cubic Ta6FeIr (Pm-3) by HSE06 -> atomic volume 16.5 Å^3/atom
orthorhombic HfTa5W6 (Immm) by PET-OMat-S (machine-learned potential) -> atomic volume 17.3 Å^3/atom
rhombohedral HfZrSnS6 (R3) by HSE06+D3 -> atomic volume 23.4 Å^3/atom
tetragonal Cd4Sn4SeS5Te2 (I4mm) by r2SCAN -> atomic volume 25.2 Å^3/atom
Sn4Bi2P (R-3m) by vdW-DF-cx -> atomic volume 28.8 Å^3/atom
RbHgBr3 (C2/m) by HSE06 -> atomic volume 39.3 Å^3/atom
orthorhombic CaNbBi2O8 (Cmmm) by SevenNet-0 (machine-learned potential) -> atomic volume 14.4 Å^3/atom
monoclinic AgInS2 (C2/m) by HSE06 -> atomic volume 24.2 Å^3/atom; vs experiment: AgInS2 (R-3m): volume 19.76 Å³/atom (diffraction)
zinc-blende BP (F-43m) by WC -> atomic volume 11.6 Å^3/atom; vs experiment: volume 11.77 Å³/atom (diffraction)
HfZr3Se8 (R-3m) by HSE06+D3 -> atomic volume 26.6 Å^3/atom
triclinic RbLiSnBrCl5 (P1) by r2SCAN -> atomic volume 30.6 Å^3/atom
In3Se2 (R-3m) by r²SCAN+D4 -> atomic volume 26.5 Å^3/atom
monoclinic Hf3Ta3Ir10 (P2/m) by r2SCAN -> atomic volume 15.9 Å^3/atom
orthorhombic Ag2GeSiS4 (Pmn2_1) by PET-OMAD-S (machine-learned potential) -> atomic volume 21.1 Å^3/atom
orthorhombic BiInO3 (Pna2_1) by r²SCAN+D3(BJ) -> atomic volume 14.0 Å^3/atom; vs experiment: volume 13.99 Å³/atom (diffraction)
orthorhombic ordered FeSi1.75Ge0.25 (Imm2) by PET-OMat-S (machine-learned potential) -> atomic volume 15.1 Å^3/atom